Calculated properties

| Crystal | Space group | Case | Theory | Remark | Result | lab value |
|---|---|---|---|---|---|---|
| zinc-blende CdS | F-43m | +1% uniaxial strain along [001] | HISS | - | calculated smallest direct gap 2.551 eV | unstrained CdS (sphalerite, F-43m): band gap = 2.4 eV |
| Tl$_2$BaSn$_2$Te$_4$ | C2/m | - | rMGGAC | - | calculated smallest direct gap 0.986 eV | - |
| NaRbK2OI2 | I4mm | - | PBEsol | - | calculated smallest direct gap 1.279 eV | - |
| Rb$_2$I$_2$BrCl | Cm | - | mTASK | - | calculated smallest direct gap 3.055 eV | - |
| FrBe2BO3F2 | R32 | -1% biaxial strain in the (0001) plane | r2SCAN | - | calculated smallest direct gap 6.127 eV | - |
| α-MoTe$_2$ | - | (0001) biaxial strain, ε = +1% | DD-PBE0 | - | calculated smallest direct gap 1.161 eV | MoTe2 (P63/mmc): smallest direct gap = 1.06 eV (roughly, as the A exciton's energy, at an unstated temperature, by spectroscopic ellipsometry, on exfoliated multilayer flakes) |
| Sc2CuAgSn2S6 | Cm | +1% uniaxial strain along [100] | HSE06 | - | calculated smallest direct gap 2.158 eV | - |
| Cd3ZnS2Te2 | P3m1 | at 3 GPa | r2SCANh | - | calculated smallest direct gap 1.107 eV | - |
| ZrSi$_2$C$_3$ | Imm2 | - | PBE0-1/3 | - | calculated smallest direct gap 2.317 eV | - |
| NaBaAs | F-43m | at the lattice parameters of NaBaSb | SCAN0 | - | calculated smallest direct gap 2.351 eV | - |
| Al4Se4BrClI2 | P1 | - | SCAN0 | - | calculated smallest direct gap 3.834 eV | - |
| AlVO$_4$ | F-43m | - | r2SCAN | - | calculated smallest direct gap 3.946 eV | - |
| SnPbAuI$_7$ | P1 | - | DD-r2SCANH | - | calculated smallest direct gap 1.631 eV | - |
| CsNaS | P4/nmm | - | DD-PBE0 | - | calculated smallest direct gap 4.293 eV | - |
| ThOHBr | R-3m | at the lattice parameters of ThOHCl | HSE06+D3(BJ) | - | calculated smallest direct gap 4.882 eV | - |
| GaAl$_4$N$_2$P$_3$ | I-4m2 | (001) biaxial strain, ε = -0.8% | HSE06 | - | calculated smallest direct gap 0.486 eV; energy relative to the unstrained cell 1.098 meV/atom; mean in-plane stress, positive in tension -1.413 GPa | - |
| marcasite FeTe$_2$ | - | - | HSE06 | - | calculated smallest direct gap 1.447 eV | - |
| CdIn2GeSbAs3 | Cm | +1.5% uniaxial strain along [010], other dimensions held | PBEsol | doubtful: the gap is so narrow that the bands may be crossed or inverted | calculated smallest direct gap 0.076 eV | - |
| B3PAsSb | Cm | - | GW (G0W0 from HSE06) | - | calculated smallest direct gap 1.809 eV | - |
| CaAl2Si2-type BaMg$_2$As$_2$ | - | - | r2SCAN0 | - | calculated smallest direct gap 3.142 eV | - |
| CdZnGeO$_4$ | Imma | at the lattice parameters of CdZnSnO$_4$ | GW (G0W0 from r2SCAN) | - | calculated smallest direct gap 1.611 eV | - |
| anatase HfO$_2$ | - | uniaxially strained by +2% along [001] | PBEsol | - | calculated smallest direct gap 4.732 eV | unstrained HfO2 (monoclinic, P21/c): smallest direct gap = 5.61 eV (powder, 300 K, diffuse reflectance) |
| scheelite-type LaAsO$_4$ | - | - | HSE06@PBE | - | calculated smallest direct gap 6.198 eV | - |
| CdO | P63mc | - | HSE03 | - | calculated smallest direct gap 0.797 eV | CdO (Fm-3m): smallest direct gap = 2.28 eV (100 K, thermoreflectance) |